Calculated properties

MS1 run on orthorhombic BeSiN2 (Pna21), Ir substituting for Be, 1 in 8 (remark: doubtful) finished: calculated widest gap near the Fermi level = 1.981 eV
DD-r2SCANH run on Ag2V4O11 (P-1), Ta_{V} center (site 2 of 2), 1 in 8 (remark: doubtful: the cells may differ in a second way, such as a distortion that only some of them made, so their differences needn't come from the stated change) finished: calculated widest gap near the Fermi level = 2.952 eV, calculated gap between filled and empty levels = 2.952 eV [expt.: Ag2V4O11 (C2/m): band gap = 2.0 eV (nanostructure, diffuse reflectance)]